First-principles data

SCAN gives matlockite-type CaFCl a volume per atom of 17.0 Å³/atom. Experiment gives CaFCl (P4/nmm) a volume of 17.23 Å³/atom (diffraction).
PET-MAD-S 1.6 (machine-learned potential) gives trigonal HfZrTiN3 [P3m1] (-1.2% isotropic strain within the (0001) plane) a volume per atom of 11.0 Å³/atom.
LDA predicts that gamma titanium monoaluminide (-1.2% isotropic strain within the (100) plane) has a volume per atom of 15.0 Å³/atom.
SevenNet-0 (machine-learned potential) gives monoclinic HfZr2N3 [C2/m] (ε_[001] = -1%, uniaxial) a volume per atom of 12.1 Å³/atom.
PET-OMat-S (machine-learned potential) gives rock-salt TiC [Fm-3m] (at 12 GPa) a volume per atom of 9.8 Å³/atom. When TiC (Fm-3m) at ambient pressure is measured, the volume is 10.13 Å³/atom (diffraction).
PET-OMat-S (machine-learned potential) gives hexagonal Pd3Ni3GeSi2 [P-6] (+1.6% isotropic strain within the (0001) plane) a volume per atom of 13.2 Å³/atom.
LDA predicts that δ-titanium dihydride has a volume per atom of 6.8 Å³/atom. As measured, it has a volume of 7.42 Å³/atom (diffraction).
PET-OMat-S (machine-learned potential) gives monoclinic ZrCS [C2/m] (-2% isotropic strain within the (001) plane) a volume per atom of 14.7 Å³/atom.
PET-OMAD-S (machine-learned potential) gives trigonal Ta2NbMoP4 [P3m1] (+4.5% isotropic strain within the (0001) plane) a volume per atom of 15.9 Å³/atom.
PBE predicts that hexagonal Mg5Co9P7 [P-6] (remark: doubtful: the cell isn't fully relaxed) has a volume per atom of 12.7 Å³/atom.
PBE gives cubic perovskite lanthanum scandium oxide a volume per atom of 13.5 Å³/atom. As measured, LaScO3 (Pnma) has a volume of 13.31 Å³/atom (diffraction).
PBEsol predicts that zinc-blende aluminium arsenide (at p = 4 GPa) has a volume per atom of 21.7 Å³/atom. Experimentally, AlAs (F-43m) at ambient pressure has a volume of 22.67 Å³/atom (diffraction).